DFT results

formula; symmetry; measured; theory; result
B2 thorium monotelluride; -; -; r²SCAN; "phonon-limited resistivity at 300 K along the best direction in r2SCAN 8.54 μΩ cm; ratio of the highest to the lowest resistivity by direction in r2SCAN 1; phonon-limited resistivity at 77 K by Ziman's formula in r2SCAN 1.68 μΩ cm; rise of the phonon-limited resistivity with temperature at 300 K in r2SCAN 0.35 % per K; Drude lifetime of the electrons at 300 K in r2SCAN 30.9 fs; plasma energy in r2SCAN 4.31 eV"
LaRuSi; P4/nmm, No. 129; -; r²SCAN; phonon-limited resistivity at 300 K along the best direction in r2SCAN 44.62 μΩ cm
BaIr2Al9; P6/mmm, No. 191; -; r²SCAN; "phonon-limited resistivity at 300 K along the best direction in r2SCAN 13.93 μΩ cm; ratio of the highest to the lowest resistivity by direction in r2SCAN 2.02; phonon-limited resistivity at 77 K by Ziman's formula in r2SCAN 3.10 μΩ cm; rise of the phonon-limited resistivity with temperature at 300 K in r2SCAN 0.37 % per K; Drude lifetime of the electrons at 300 K in r2SCAN 22.0 fs; plasma energy in r2SCAN 3.25 eV"
LaReSi; P4/nmm; -; r²SCAN; "phonon-limited resistivity at 300 K along the best direction in r2SCAN 57.59 μΩ cm; ratio of the highest to the lowest resistivity by direction in r2SCAN 1.97; phonon-limited resistivity at 77 K by Ziman's formula in r2SCAN 13.68 μΩ cm; rise of the phonon-limited resistivity with temperature at 300 K in r2SCAN 0.35 % per K; Drude lifetime of the electrons at 300 K in r2SCAN 6.2 fs; plasma energy in r2SCAN 3.39 eV"
MgPdGa; Pnma; -; r²SCAN; "phonon-limited resistivity at 300 K along the best direction in r2SCAN 8.69 μΩ cm; ratio of the highest to the lowest resistivity by direction in r2SCAN 2.54; phonon-limited resistivity at 77 K by Ziman's formula in r2SCAN 2.42 μΩ cm; rise of the phonon-limited resistivity with temperature at 300 K 0.356 % per K; Drude lifetime of the electrons at 300 K in r2SCAN 12.5 fs; plasma energy in r2SCAN 5.36 eV"
WAl5; R-3c; -; r²SCAN; "phonon-limited resistivity at 300 K along the best direction in r2SCAN 18.00 μΩ cm; ratio of the highest to the lowest resistivity by direction in r2SCAN 1.11; phonon-limited resistivity at 77 K by Ziman's formula in r2SCAN 1.95 μΩ cm; rise of the phonon-limited resistivity with temperature at 300 K in r2SCAN 0.401 % per K; Drude lifetime of the electrons at 300 K in r2SCAN 15.8 fs; plasma energy in r2SCAN 4.07 eV"
Li2PdSb; F-43m, No. 216; -; r²SCAN; "phonon-limited resistivity at 300 K along the best direction in r2SCAN 14.22 μΩ cm; ratio of the highest to the lowest resistivity by direction in r2SCAN 1; phonon-limited resistivity at 77 K by Ziman's formula in r2SCAN 2.61 μΩ cm; rise of the phonon-limited resistivity with temperature at 300 K in r2SCAN 0.359 % per K; Drude lifetime of the electrons at 300 K in r2SCAN 9.5 fs; plasma energy in r2SCAN 6.02 eV"
V5BeB3P3; P3m1, No. 156; -; r²SCAN; "phonon-limited resistivity at 300 K along the best direction in r2SCAN 24.32 μΩ cm; ratio of the highest to the lowest resistivity by direction in r2SCAN 1.21; phonon-limited resistivity at 77 K by Ziman's formula in r2SCAN 1.39 μΩ cm; rise of the phonon-limited resistivity with temperature at 300 K 0.454 % per K; Drude lifetime of the electrons at 300 K in r2SCAN 24.4 fs; plasma energy in r2SCAN 2.79 eV"
AcThP2; R-3m, No. 166; -; r²SCAN; "phonon-limited resistivity at 300 K along the best direction in r2SCAN 16.38 μΩ cm; ratio of the highest to the lowest resistivity by direction in r2SCAN 1.1; phonon-limited resistivity at 77 K by Ziman's formula in r2SCAN 2.65 μΩ cm; rise of the phonon-limited resistivity with temperature at 300 K in r2SCAN 0.37 % per K; Drude lifetime of the electrons at 300 K 15.1 fs; plasma energy in r2SCAN 4.32 eV"
Mg2IrH2; I4/mmm; -; r²SCAN; "phonon-limited resistivity at 300 K along the best direction in r2SCAN 23.53 μΩ cm; ratio of the highest to the lowest resistivity by direction in r2SCAN 1.39; phonon-limited resistivity at 77 K by Ziman's formula in r2SCAN 2.49 μΩ cm; rise of the phonon-limited resistivity with temperature at 300 K in r2SCAN 0.463 % per K; Drude lifetime of the electrons at 300 K in r2SCAN 8.6 fs; plasma energy in r2SCAN 4.68 eV"
NaBa(BH4)2; R-3m, No. 166; -; r²SCAN; phonon-limited resistivity at 300 K along the best direction in r2SCAN 88.35 μΩ cm
KCo2As2; I4/mmm, No. 139; -; r²SCAN; "phonon-limited resistivity at 300 K along the best direction in r2SCAN 16.50 μΩ cm; ratio of the highest to the lowest resistivity by direction in r2SCAN 7.12; phonon-limited resistivity at 77 K by Ziman's formula in r2SCAN 3.51 μΩ cm; rise of the phonon-limited resistivity with temperature at 300 K in r2SCAN 0.37 % per K; Drude lifetime of the electrons at 300 K in r2SCAN 21.2 fs; plasma energy in r2SCAN 3.16 eV"
SrAu2Si2; I4/mmm, No. 139; -; r²SCAN; "phonon-limited resistivity at 300 K along the best direction in r2SCAN 12.55 μΩ cm; ratio of the highest to the lowest resistivity by direction in r2SCAN 1.57; phonon-limited resistivity at 77 K by Ziman's formula in r2SCAN 2.99 μΩ cm; rise of the phonon-limited resistivity with temperature at 300 K in r2SCAN 0.362 % per K; Drude lifetime of the electrons at 300 K in r2SCAN 9.1 fs; plasma energy in r2SCAN 5.70 eV"
Sc4N3S; R-3m, No. 166; -; r²SCAN; "phonon-limited resistivity at 300 K along the best direction in r2SCAN 13.58 μΩ cm; ratio of the highest to the lowest resistivity by direction in r2SCAN 8.8; phonon-limited resistivity at 77 K by Ziman's formula in r2SCAN 0.69 μΩ cm; rise of the phonon-limited resistivity with temperature at 300 K 0.50 % per K; Drude lifetime of the electrons at 300 K in r2SCAN 22.4 fs; plasma energy in r2SCAN 3.37 eV"
ThRh2B2C; I4/mmm, No. 139; -; r²SCAN; "phonon-limited resistivity at 300 K along the best direction in r2SCAN 11.67 μΩ cm; ratio of the highest to the lowest resistivity by direction in r2SCAN 1.23; phonon-limited resistivity at 77 K by Ziman's formula in r2SCAN 1.71 μΩ cm; rise of the phonon-limited resistivity with temperature at 300 K in r2SCAN 0.414 % per K; Drude lifetime of the electrons at 300 K in r2SCAN 19.1 fs; plasma energy in r2SCAN 4.39 eV"
Zr3Re3Si2P; P-62m, No. 189; -; r²SCAN; "phonon-limited resistivity at 300 K along the best direction in r2SCAN 28.08 μΩ cm; ratio of the highest to the lowest resistivity by direction in r2SCAN 1.57; phonon-limited resistivity at 77 K by Ziman's formula in r2SCAN 4.66 μΩ cm; rise of the phonon-limited resistivity with temperature at 300 K in r2SCAN 0.384 % per K; Drude lifetime of the electrons at 300 K 30.7 fs; plasma energy in r2SCAN 2.07 eV"
Ti5Sn3Se; P63/mcm, No. 193; -; r²SCAN; "phonon-limited resistivity at 300 K along the best direction in r2SCAN 48.15 μΩ cm; ratio of the highest to the lowest resistivity by direction in r2SCAN 1.8; phonon-limited resistivity at 77 K by Ziman's formula in r2SCAN 9.83 μΩ cm; rise of the phonon-limited resistivity with temperature at 300 K in r2SCAN 0.369 % per K; Drude lifetime of the electrons at 300 K in r2SCAN 15.0 fs; plasma energy in r2SCAN 2.18 eV"
ThBeGe; P-6m2, No. 187; -; r²SCAN; "phonon-limited resistivity at 300 K along the best direction in r2SCAN 15.07 μΩ cm; ratio of the highest to the lowest resistivity by direction in r2SCAN 1.32; phonon-limited resistivity at 77 K by Ziman's formula in r2SCAN 2.20 μΩ cm; rise of the phonon-limited resistivity with temperature at 300 K in r2SCAN 0.388 % per K; Drude lifetime of the electrons at 300 K in r2SCAN 39.2 fs; plasma energy in r2SCAN 2.76 eV"
Sc2RuSi; Fm-3m, No. 225; -; r²SCAN; "phonon-limited resistivity at 300 K along the best direction in r2SCAN 32.78 μΩ cm; ratio of the highest to the lowest resistivity by direction in r2SCAN 1; phonon-limited resistivity at 77 K by Ziman's formula in r2SCAN 6.16 μΩ cm; rise of the phonon-limited resistivity with temperature at 300 K in r2SCAN 0.35 % per K; Drude lifetime of the electrons at 300 K in r2SCAN 9.3 fs; plasma energy in r2SCAN 4.02 eV"
YSiH; Cmcm, No. 63; -; r²SCAN; phonon-limited resistivity at 300 K along the best direction in r2SCAN 11.68 μΩ cm
LaCoBeP2; I-4m2, No. 119; -; r²SCAN; "phonon-limited resistivity at 300 K along the best direction in r2SCAN 40.51 μΩ cm; ratio of the highest to the lowest resistivity by direction in r2SCAN 1.43; phonon-limited resistivity at 77 K by Ziman's formula in r2SCAN 6.85 μΩ cm; rise of the phonon-limited resistivity with temperature at 300 K 0.37 % per K; Drude lifetime of the electrons at 300 K in r2SCAN 7.1 fs; plasma energy in r2SCAN 3.90 eV"
Nb2C (diniobium carbide); P-3m1, No. 164; -; r²SCAN; phonon-limited resistivity at 300 K along the best direction in r2SCAN 20.81 μΩ cm
ThRhAl; P-62m, No. 189; -; r²SCAN; "phonon-limited resistivity at 300 K along the best direction in r2SCAN 29.72 μΩ cm; ratio of the highest to the lowest resistivity by direction in r2SCAN 2.06; phonon-limited resistivity at 77 K by Ziman's formula in r2SCAN 8.59 μΩ cm; rise of the phonon-limited resistivity with temperature at 300 K in r2SCAN 0.35 % per K; Drude lifetime of the electrons at 300 K in r2SCAN 10.1 fs; plasma energy in r2SCAN 3.27 eV"
NiSi (nickel monosilicide); Pmmn, No. 59; NiSi (Pnma): plasma energy = 3.8 eV (Drude fit to optical constants); r²SCAN; "phonon-limited resistivity at 300 K along the best direction in r2SCAN 7.12 μΩ cm; ratio of the highest to the lowest resistivity by direction in r2SCAN 1.67; phonon-limited resistivity at 77 K by Ziman's formula 1.24 μΩ cm; rise of the phonon-limited resistivity with temperature at 300 K in r2SCAN 0.385 % per K; Drude lifetime of the electrons at 300 K in r2SCAN 19.6 fs; plasma energy in r2SCAN 5.10 eV"
RhIrAl2; Fm-3m, No. 225; -; r²SCAN; "phonon-limited resistivity at 300 K along the best direction in r2SCAN 5.07 μΩ cm; ratio of the highest to the lowest resistivity by direction in r2SCAN 1; phonon-limited resistivity at 77 K by Ziman's formula in r2SCAN 0.64 μΩ cm; rise of the phonon-limited resistivity with temperature at 300 K in r2SCAN 0.39 % per K; Drude lifetime of the electrons at 300 K in r2SCAN 43.5 fs; plasma energy in r2SCAN 4.71 eV"
SrNiSi3; I4mm, No. 107; -; r²SCAN; "phonon-limited resistivity at 300 K along the best direction in r2SCAN 16.72 μΩ cm; ratio of the highest to the lowest resistivity by direction in r2SCAN 1.9; phonon-limited resistivity at 77 K by Ziman's formula 2.07 μΩ cm; rise of the phonon-limited resistivity with temperature at 300 K in r2SCAN 0.39 % per K; Drude lifetime of the electrons at 300 K in r2SCAN 10.4 fs; plasma energy in r2SCAN 4.86 eV"
CaPdGa2; Cmcm, No. 63; -; r²SCAN; "phonon-limited resistivity at 300 K along the best direction in r2SCAN 19.29 μΩ cm; ratio of the highest to the lowest resistivity by direction in r2SCAN 1.53; phonon-limited resistivity at 77 K by Ziman's formula in r2SCAN 4.63 μΩ cm; rise of the phonon-limited resistivity with temperature at 300 K in r2SCAN 0.348 % per K; Drude lifetime of the electrons at 300 K in r2SCAN 7.4 fs; plasma energy in r2SCAN 5.32 eV"
SrPt3Be2; P6/mmm, No. 191; -; r²SCAN; "phonon-limited resistivity at 300 K along the best direction in r2SCAN 4.16 μΩ cm; ratio of the highest to the lowest resistivity by direction in r2SCAN 4.29; phonon-limited resistivity at 77 K by Ziman's formula in r2SCAN 1.44 μΩ cm; rise of the phonon-limited resistivity with temperature at 300 K in r2SCAN 0.38 % per K; Drude lifetime of the electrons at 300 K in r2SCAN 16.3 fs; plasma energy in r2SCAN 5.93 eV"
YMgCd2; Fm-3m; -; r²SCAN; "phonon-limited resistivity at 300 K along the best direction in r2SCAN 11.02 μΩ cm; ratio of the highest to the lowest resistivity by direction in r2SCAN 1; phonon-limited resistivity at 77 K by Ziman's formula in r2SCAN 2.16 μΩ cm; rise of the phonon-limited resistivity with temperature at 300 K in r2SCAN 0.35 % per K; Drude lifetime of the electrons at 300 K in r2SCAN 15.3 fs; plasma energy in r2SCAN 5.38 eV"
CrB-type NbB; Cmcm; -; r²SCAN; phonon-limited resistivity at 300 K along the best direction in r2SCAN 8.37 μΩ cm
NiAs-type TiAs; P63/mmc; -; r²SCAN; "phonon-limited resistivity at 300 K along the best direction in r2SCAN 20.61 μΩ cm; ratio of the highest to the lowest resistivity by direction in r2SCAN 2.32; phonon-limited resistivity at 77 K by Ziman's formula in r2SCAN 4.01 μΩ cm; rise of the phonon-limited resistivity with temperature at 300 K in r2SCAN 0.38 % per K; Drude lifetime of the electrons at 300 K in r2SCAN 12.2 fs; plasma energy in r2SCAN 3.48 eV"
MgNbB4; Immm, No. 71; -; r²SCAN; "phonon-limited resistivity at 300 K along the best direction in r2SCAN 7.49 μΩ cm; ratio of the highest to the lowest resistivity by direction in r2SCAN 2.19; phonon-limited resistivity at 77 K by Ziman's formula in r2SCAN 0.61 μΩ cm; rise of the phonon-limited resistivity with temperature at 300 K 0.494 % per K; Drude lifetime of the electrons at 300 K in r2SCAN 17.4 fs; plasma energy in r2SCAN 5.28 eV"